First-principles data

| compound | space group | case | method | remark | result | experiment |
|---|---|---|---|---|---|---|
| GaAl4P2As3 | R3m | - | TPSS | - | orientationally averaged effective hole mass (harmonic average) 0.251 m_0 | - |
| C3I3Sb3 | R-3c, rhombohedral | external pressure of 3 GPa | rVV10 | - | orientationally averaged effective hole mass (harmonic average) 0.760 m_0 | - |
| SrMg2Cu2 | I4/mmm, tetragonal | - | HISS | - | calculated band gap 0.00 eV | - |
| AlIn2Sb3 | Imm2 | +2% uniaxial strain along [100], other dimensions held | HSE06 | - | average DOS within approximately ±0.4 eV of the Fermi level 0.289 states/eV per atom | - |
| PbCd3S3Se | R3m, rhombohedral | external pressure of 6 GPa | HSE06 | - | calculated band gap 1.92 eV | - |
| Ta2TiMo9 | Immm, orthorhombic | at the lattice parameters of Hf2TiMo9 | HSE06 | - | average DOS within approximately ±0.4 eV of the Fermi level 0.453 states/eV per atom | - |
| C6H7NSe3 | P21/m, monoclinic | - | HISS | - | electron band mass 1.39 m_0 | - |
| Al2S3 | I41md, tetragonal | - | HSE06 | - | density ρ 2.074 g/cc; mean nearest-neighbor separation 2.227 angstrom; lattice parameter a 6.733 angstrom; unit-cell parameter c 10.61 angstrom; mean first-shell distance ⟨R⟩ for the S site 2.270 angstrom | Al2S3 (wurtzite): density = 2550 kg/m³ |
| NiPd3Ge4 | Pm, monoclinic | - | r2SCAN | - | cell volume per atom 15.5 Å³/atom | - |
| Pd2CuIn | P4/mmm, tetragonal | - | r2SCAN | - | average DOS within approximately ±0.2 eV of the Fermi level 0.214 states/eV per atom; average Fermi velocity 6.696 10⁵ m/s; isotropic shear modulus μ (Hill approximation) 57.04 GPa; Hill Young's modulus EH 152.2 GPa; C11 206.4 GPa; C12 118.1 GPa | - |
| Zr2CoNiSi2 | C2/m, monoclinic | [100] axis strained uniaxially by +0.75% | HSE06 | - | average DOS within approximately ±0.2 eV of the Fermi level 0.374 states/eV per atom; strain-induced change in total energy 0.706 meV per atom; σ_uniaxial (tensile > 0) 2.046 GPa | - |
| PbSn2ZnTe4 | P4mm, tetragonal | external pressure of 6 GPa | PBEsol | - | cell volume per atom 26.9 Å³/atom | - |
| ScAgO2 | P63/mmc, hexagonal | - | PET-MAD-S 1.6 (machine-learned potential) | - | C44 8.75 GPa; Voigt-Reuss-Hill Poisson ratio ν_VRH 0.371 | - |
| Ca2MnBr6 | R-3, rhombohedral | - | rev-vdW-DF2 | - | formation energy from the elements -1.86 eV per atom | - |
| Fe2B | I4/mcm, tetragonal | +2.4% equibiaxial strain in (001) | WC | - | average DOS within approximately ±0.2 eV of the Fermi level 0.857 states/eV per atom; spin polarization P close to the Fermi level -7.20 %; maximum site-projected spin moment 1.780 Bohr magnetons | unstrained Fe2B (tetragonal CuAl2-type, I4/mcm): ordered moment = 1.9 μB (for Fe) |
| Sr2CdZnO2Te2 | P3m1, trigonal | - | SCAN+rVV10 | - | cell volume per atom 24.3 Å³/atom | - |
| Ga3AlP2As2 | Fmm2 | - | PET-MAD-S 1.6+D3(BJ) (machine-learned potential) | - | cell volume per atom 21.2 Å³/atom | - |
| CSe2 | P-3m1, trigonal | - | rev-vdW-DF2 | - | cell volume per atom 16.7 Å³/atom | - |
| MoO2 | Pbcn, orthorhombic | - | LDA | doubtful: it includes the strain energy of another functional's geometry | formation energy from the elements -2.31 eV per atom | MoO2 (monoclinic, P21/c): formation enthalpy = -587.9 kJ/mol (298 K) |
| Ta4V | I4/m, tetragonal | - | PET-OMat-S (machine-learned potential) | - | isotropic shear modulus μ (Hill approximation) 32.95 GPa; Hill Young's modulus EH 93.28 GPa; C11 229.5 GPa; C12 165.9 GPa; C13 157.0 GPa; C33 235.4 GPa | - |
| Cs2NbCl4I2 | I4/mmm, tetragonal | - | PBEsol | - | average DOS within approximately ±0.2 eV of the Fermi level 1.124 states/eV per atom | - |
| HfMn2Hg3 | P4/mmm, tetragonal | - | r2SCAN | - | cell volume per atom 19.0 Å³/atom | - |
| ordered InAs0.5Sb0.5 | P4/nmm, tetragonal | relaxed from P4/nmm | r2SCAN | - | cell volume per atom 26.9 Å³/atom | - |
| CsRbLa2O4 | P-6m2, hexagonal | - | evGW@r2SCAN | - | calculated band gap 5.19 eV | - |